Zr4HfC2N3 in R-3m, No. 166 / DFT (PBEsol) / formation enthalpy -1.75 eV atom⁻¹
ordered Bi2S0.5Se2.5, sheet / SevenNet-l3i5 (machine-learned potential) / formation enthalpy -0.38 eV atom⁻¹
cubic antiperovskite MgCNi3 / PET-OMat-S (machine-learned potential) / formation enthalpy -0.16 eV atom⁻¹
LaInGa2S6 in P4/mmm / DFT (PBEsol) / formation enthalpy -0.67 eV atom⁻¹
NiPtCoCu in Pmmm, No. 47 / PET-OMat-S (machine-learned potential) / formation enthalpy 0.00 eV atom⁻¹
CsCl-type AgLi in Pm-3m, No. 221 / DFT-LDA / formation enthalpy -0.21 eV atom⁻¹
GeTa4C4Sn in P3m1, No. 156 / DFT (PBEsol) / formation enthalpy 0.19 eV atom⁻¹
indium(III) iodide (InI3), sheet / DFT (PBE) / formation enthalpy -0.64 eV atom⁻¹
VAgKF6 in F-43m, No. 216 / DFT (PBEsol) / formation enthalpy -2.45 eV atom⁻¹
Zr2CaBaO6 in Cmmm, No. 65 / MS2 (remark: doubtful: it includes the strain energy of another functional's geometry) / formation enthalpy -3.41 eV atom⁻¹
ordered Zr0.5Ti0.5Se2 in P21/m, No. 11 / r2SCAN meta-GGA (remark: doubtful: it includes the strain energy of another functional's geometry) / formation enthalpy -1.30 eV atom⁻¹
chalcopyrite silver gallium diselenide in I-42d, No. 122 / DFT (PBEsol) / formation enthalpy -0.41 eV atom⁻¹ [measured: formation enthalpy -239.4 kJ/mol, or -0.6203 eV/atom (298 K, EMF)]
potassium tetrafluorogallate (KGaF4) in I-4m2, No. 119 / r2SCAN meta-GGA (remark: doubtful: it includes the strain energy of another functional's geometry) / formation enthalpy -2.89 eV atom⁻¹
Al2GaInN4 in P3m1, No. 156 / PET-OMAD-S (machine-learned potential) / formation enthalpy -0.83 eV atom⁻¹
Zn2Ni9Nb in P4/mmm, No. 123 / DFT (PBE) (remark: doubtful: it includes the strain energy of another functional's geometry) / formation enthalpy -0.19 eV atom⁻¹
NbMoRh6 in P-6m2 / DFT (PBEsol) / formation enthalpy -0.42 eV atom⁻¹
SnZrCo2H6 in Amm2, No. 38 / DFT (PBEsol) / formation enthalpy -0.14 eV atom⁻¹
Ga5AlN6 in P3m1, No. 156 / DFT-LDA / formation enthalpy -0.98 eV atom⁻¹
ZnCdMg2O4 in Cm, No. 8 / PBE+D3 (remark: doubtful: it includes the strain energy of another functional's geometry) / formation enthalpy -1.90 eV atom⁻¹
Sn5Ru6SmEu2 in Immm, No. 71 / PBE+U / formation enthalpy -0.21 eV atom⁻¹
Nb2SnBa3O9 in P-3m1, No. 164 / DFT (PBEsol) / formation enthalpy -2.70 eV atom⁻¹
ZnAu2Fe9 in Pmmm, No. 47 / DFT (PBE) / formation enthalpy 0.15 eV atom⁻¹
AuPt in R-3m, No. 166 / DFT (PBE) / formation enthalpy 0.03 eV atom⁻¹
CdHgAsCl in P3m1 / PBE+D3(BJ) / formation enthalpy -0.26 eV atom⁻¹
Ga4TeSe2S in P3m1, No. 156 / PBE+D3(BJ) / formation enthalpy -0.50 eV atom⁻¹
Co3FeS8 in R-3, No. 148 / MACE-MPA-0 (machine-learned potential) / formation enthalpy -0.39 eV atom⁻¹
Bi3FeTm in Pbcm, No. 57 / DFT (PBE) / formation enthalpy -0.16 eV atom⁻¹
ScPb2BiO6 in Amm2 / DFT (PBEsol) (remark: doubtful: it includes the strain energy of another functional's geometry) / formation enthalpy -1.61 eV atom⁻¹
Zn4Ca7BaS12 in Pm, No. 6 / DFT (PBE) / formation enthalpy -1.60 eV atom⁻¹
B20 nickel monosilicide in P213, No. 198 / revPBE (remark: doubtful: it includes the strain energy of another functional's geometry) / formation enthalpy -0.37 eV atom⁻¹ [measured: NiSi (Pnma): formation enthalpy -0.464 eV/atom (298 K)]
lutetium tantalate (LuTaO4) in P2/c, No. 13 / DFT (PBE) / formation enthalpy -3.30 eV atom⁻¹
PtNi in R-3m / PW91 (remark: doubtful: it includes the strain energy of another functional's geometry) / formation enthalpy -0.03 eV atom⁻¹ [measured: PtNi (P4/mmm): formation enthalpy -19 kJ/mol (298 K, calorimetry)]